First-principles data

Compound	Space group	Case	Method	Remark	Result	experiment
CrFeZnIn	P4mm, No. 99	-	PBE	-	calculated band gap 0.0 eV	-
WMo2VTe8	Pm, No. 6	+1% biaxial strain in the (001) plane, other dimensions held	PBE+D3(BJ)	-	mean distance to the nearest neighbour 2.720 Å; shortest distance from Te to its first shell of neighbours 2.660 Å; longest distance from Te to its first shell of neighbours 2.832 Å	-
PdZn	R-3m, No. 166	-	PBE	-	density of states within about 0.2 eV of the Fermi level 0.366 states/eV per atom	-
FeOF (iron oxyfluoride)	Pmn21, No. 31	-1.2% biaxial strain in the (001) plane	PBEsol	-	net moment 0.0 μB/atom	-
MoSiC2	P63mc, No. 186	+1% biaxial strain in the (0001) plane	MACE-MPA-0 (machine-learned potential)	-	lowest optical phonon at the zone centre (negative if imaginary) 82.38 cm⁻¹	-
HfZrSnSe6	P3m1	-	PBE+D3(BJ)	-	energy of formation -1.0 eV/atom	-
Ga3AlO6	R3	+1.5% uniaxial strain along [0001]	RPBE	-	calculated band gap 3.5 eV	Al0.5Ga1.5O3 (alloy, monoclinic beta, C2/m): band gap 5.15 eV (film, XPS energy loss onset)
CdPbSTe	R3m, No. 160	-	PBEsol	without LO-TO splitting	top optical phonon 179 cm-1	-